Simulation summary

| Compound | Symmetry | Case | experiment | Method | Remark | Result |
|---|---|---|---|---|---|---|
| tetragonal ZnGeN<sub>2</sub> | I-42d, #122 | - | ZnGeN2 (alloy, P63mc): refractive index = 2.35 (film, at 632.8 nm, rutile prism coupling) | PBEsol | - | lowest optical phonon at the zone centre (negative if imaginary) 165.6 cm⁻¹; mean electronic relative permittivity 6.136; long-wavelength refractive index (mean over directions) 2.477 |
| orthorhombic Zn₆SeSTe₄ | I222 | -0.8% isotropic strain within the (010) plane | - | r2SCAN | without LO-TO splitting | highest zone-center phonon frequency 267 cm⁻¹ |
| trigonal Sn<sub>2</sub>In<sub>2</sub>STe<sub>4</sub> | P-3m1, #164 | - | - | LAK | doubtful: it includes the strain energy of another functional's geometry | formation energy -0.26 eV per atom |
| orthorhombic Ti<sub>2</sub>PtNiSi<sub>2</sub> | Pmn2<sub>1</sub>, #31 | - | - | PBEsol | - | lowest optical phonon at the zone centre (negative if imaginary) 95.01 cm⁻¹ |